Calculated properties

formula; symmetry; system; functional; remark; result; observed
Bi2GeO5; Cmc21; -; PBEsol; -; mean atomic volume 14.4 Å³/atom; volume = 14.46 Å³/atom (diffraction)
cristobalite-type AlPO4; #82; under uniaxial strain of +2.25% in the [100] direction, other dimensions fixed; HSE06; -; longest center-to-vertex distance in the P coordination polyhedron 1.521 Å; -
zinc-blende CdS; F-43m; -0.5% biaxial strain in the (110) plane; PBEsol+D3; -; calculated electronic band gap 0.96 eV; unstrained CdS (sphalerite, F-43m): band gap = 2.42 eV (298 K)
Cd2As2O7; C2/c; -; MACE-MPA-0 (machine-learned potential); -; heat of formation -1.40 eV atom⁻¹; -
SrSnF6; #225; -; HSE06; -; calculated electronic band gap 8.09 eV; -
chalcopyrite AgGaSe2; -; uniaxial strain ε = +1.6% along [110]; optB86b-vdW; -; mean atomic volume 25.1 Å³/atom; unstrained AgGaSe2 (I-42d): volume = 24.42 Å³/atom (diffraction)
MgCd3SeTe3; #160; [11-20]–[0001] shear strain: +3.6%; r2SCAN; without LO-TO splitting; highest Γ-point phonon frequency 256 cm^-1; -
GaAlSeS; P3m1; -2% biaxial strain in the (0001) plane; r2SCAN+D3(BJ); -; mean atomic volume 22.5 Å³/atom; -
Cu2In; #15; +2.4% (010) biaxial strain; HSE06; without LO-TO splitting; highest Γ-point phonon frequency 187 cm^-1; -
MgV2O6; C2/m; -1.6% biaxial strain in the (010) plane; PET-OMat-S (machine-learned potential); -; lowest zone-center optical phonon frequency (negative if imaginary) 100.3 cm^-1; -
InGa2AlSb4; #121; -; SevenNet-0 (machine-learned potential); without LO-TO splitting; highest Γ-point phonon frequency 283 cm^-1; -
LaY2LuO6; #156; -; SCAN+rVV10; doubtful: it includes the strain energy of another functional's geometry; heat of formation -3.88 eV atom⁻¹; -
K2InH5; #123; -; PBEsol+D3(BJ); -; calculated lowest direct bandgap 1.234 eV; -
wurtzite SiGe; P63mc; -; AM05; without LO-TO splitting; highest Γ-point phonon frequency 410 cm^-1; Si0.5Ge0.5 (diamond-type random alloy, Fd-3m): highest zone-centre phonon = 490 cm⁻¹ (film, 300 K, Raman scattering)
Mg2STe; #160; -; r2SCAN; -; lowest zone-center optical phonon frequency (negative if imaginary) 31.18 cm^-1; -
Pt4AuCu; #123; -; HSE06; -; calculated electronic band gap 0.00 eV; -
Sr2AsCl; R-3m; -; PBEsol; -; "harmonic mean of the directional hole effective masses 0.562 m_0; VRH shear modulus G 18.87 GPa; aggregate Young's modulus Y (VRH) 47.06 GPa; elastic stiffness c11 64.79 GPa; elastic stiffness c12 20.85 GPa"; -
SrGa2O4; #4; -; HSE06; -; calculated electronic band gap 4.81 eV; SrGa2O4 (phase not stated): optical gap = 4.7 eV (optical absorption)
CrRh2; #194; -; vdW-DF2; -; DOS within ~0.2 eV of EF 0.959 states/eV per atom; -
GaAl4P5; I-4; -0.5% biaxial strain in the (110) plane; DD-PBE0; -; calculated electronic band gap 2.26 eV; -
Ba2HfTaO6; #225; -; SevenNet-0 (machine-learned potential); without LO-TO splitting; highest Γ-point phonon frequency 632 cm^-1; -
Li2CdSiSe2Te2; #42; -; HSE06; -; calculated electronic band gap 1.82 eV; -
TaNb2Au6In3; #65; -; PET-OMAD-S (machine-learned potential); -; lowest zone-center optical phonon frequency (negative if imaginary) 53.94 cm^-1; -
InBiTa2O8; #2; -; r2SCAN; -; mean atomic volume 12.8 Å³/atom; -
SnPbGe3Si3; #6; +0.8% (001) biaxial strain; PBEsol; -; mean atomic volume 25.2 Å³/atom; -
Cs2PbClI4Br; #107; -; BLYP; doubtful: it includes the strain energy of another functional's geometry; heat of formation -1.01 eV atom⁻¹; -
Mo3AlGa2Sb3; #42; -2.4% (100) biaxial strain; r2SCAN; without LO-TO splitting; highest Γ-point phonon frequency 356 cm^-1; -
LiBaBi; P-6m2; -; rev-vdW-DF2; -; mean atomic volume 34.1 Å³/atom; -
Ba3MgO; #221; +2% (001) biaxial strain; r2SCAN; -; lowest zone-center optical phonon frequency (negative if imaginary) -47.64 cm^-1; -
TiNi2Si2; P4/mbm; -; SOGGA11; -; "DOS within ~0.2 eV of EF 0.669 states/eV per atom; largest on-site spin moment 0.000 μB"; -
Ni4Ga3Ge; #123; -; r2SCAN; -; "elastic stiffness c33 200.3 GPa; elastic stiffness c44 50.34 GPa; isotropic Poisson ratio (VRH) 0.392; polycrystalline longitudinal sound velocity 4.990 km/s; vt (polycrystal) 2.106 km/s; elastic-constant Debye temperature TD 309.1 K"; -
Ta2CoRu5; I4/mmm; at 1.5 GPa; PBEsol; without LO-TO splitting; highest Γ-point phonon frequency 260 cm^-1; -